Computed values

r2SCAN meta-GGA run on MnCo3Pt2Ni2 (space group P-4m2) finished: elastic stiffness c13 = 176.9 GPa, elastic stiffness c33 = 267.2 GPa, elastic stiffness c44 = 129.2 GPa, largest local magnetic moment (spin contribution) = 3.773 μB, mL (most magnetic element) = 0.020 μB, Poisson's ratio (Voigt–Reuss–Hill average) = 0.316
DFT-LDA run on Co2IrNi (space group No. 123) finished: magnetic moment = 0.92 μ_B/atom
r2SCAN+D3(BJ) run on SnAu2Cl8 (space group No. 2) finished: E_f = -0.64 eV/atom
DFT-LDA run on Ge2SnCl7F (space group Cm) finished: calculated VBM–CBM gap = 1.68 eV
r2SCAN meta-GGA run on NiAs-type niobium monosulfide finished: atomic volume = 15.6 A^3/atom; vs observed: volume = 15.42 Å³/atom (diffraction)
sX-LDA run on Er3GaO (space group No. 221) finished: largest local magnetic moment (spin contribution) = 3.066 μB
r2SCAN meta-GGA run on Ti7Ni6 (space group R-3m), -0.75% biaxial strain in the (0001) plane finished: unit-cell edge length a = 4.800 Å, c = 26.09 Å, mass per unit volume = 6.577 g/cm^3, ⟨dNN⟩ = 2.509 Å, smallest first-neighbour distance of nickel = 2.363 Å, longest Ni bond length in the first coordination shell = 2.950 Å
HSE06+D3(BJ) run on C4H6N4O4 (space group No. 148), at p = 2 GPa finished: calculated VBM–CBM gap = 4.32 eV
TPSS run on BaSr3O8 (space group No. 25), under +3.38% shear between [001] and [100] finished: E_onset (α = 10 μm⁻¹) = 6.177 eV, R at 589 nm = 7.644 %, n at 589 nm = 1.764, extinction coefficient k at 589 nm = 0.000, n at 193 nm = 2.144, extinction coefficient k at 193 nm = 0.204
DFT (PBEsol) run on InTe (space group Fm-3m) finished: compression modulus = 49 GPa; vs observed: bulk modulus = 69.7 GPa (6-coordinate)
LDA (VWN) run on FeMn (space group No. 51) (remark: doubtful) finished: density of states within about 0.2 eV of the Fermi energy = 1.173 states/eV per atom, average electron speed at the Fermi level = 3.114 10⁵ m/s
r2SCAN-L run on Ti4N3 (space group No. 65) finished: calculated VBM–CBM gap = 0.00 eV
r2SCAN meta-GGA run on Ga7N3As3Sb (space group No. 44), uniaxial [100] strain of +2% finished: longest As bond length in the first coordination shell = 2.391 Å, mean transverse normal strain = -0.792 %
rev-vdW-DF2 run on BTe (space group Fmm2), +2.25% shear strain between [010] and [100] (remark: doubtful) finished: electron effective mass m* = 0.30 m₀
r2SCAN+rVV10 run on Hf3Fe4Al (space group No. 166) finished: density of states within about 0.2 eV of the Fermi energy = 0.630 states/eV per atom
HSE06 hybrid DFT run on SrCd2F6 (space group C2/m) finished: calculated VBM–CBM gap = 5.78 eV
vdW-DF-cx run on Ti2Ag (space group No. 63) (remark: doubtful: it includes the strain energy of another functional's geometry) finished: energy relative to the ordered I4/mmm structure = 148.0 meV/atom
vdW-DF-cx run on Ta5W2 (space group C2/m) finished: calculated VBM–CBM gap = 0.00 eV
HSE06 hybrid DFT run on V3MoCo3Al (space group No. 187) finished: density of states within about 0.2 eV of the Fermi energy = 0.586 states/eV per atom
RPA@PBEsol run on Au2CoSn (space group No. 216) (remark: doubtful: it includes the strain energy of another functional's geometry) finished: E_f = 0.13 eV/atom
HSE06+D3 run on MgCdSn2O4 (space group Pmm2) finished: calculated Eg^dir = 0.934 eV, median optical transition energy = 4.450 eV
BEEF-vdW run on Al3CdBi (space group No. 11) finished: atomic volume = 22.0 A^3/atom
GAM run on InSn3 (space group No. 122) finished: E_f = 0.20 eV/atom
DFT (PBEsol) run on barium lutetium tantalate (space group No. 123) finished: atomic volume = 14.7 A^3/atom